Al2Tl2SSe3 in P3m1 by hybrid DFT (HSE06) -> calculated band gap 0.29 eV
monoclinic Ba6Se3TeS2 in C2/m, No. 12 by hybrid DFT (HSE06) -> calculated band gap 2.67 eV
wurtzite zinc telluride, biaxially strained by -0.75% in the (10-10) plane by optB88-vdW -> calculated band gap 1.04 eV [measured: ZnTe (P63mc): band gap = 2.3 eV (nanostructure, micro-photoluminescence of single nanowires at room temperature)]
rhombohedral Sc2GaAl3 in R-3m, No. 166 by HSE03+SOC -> calculated band gap 0.00 eV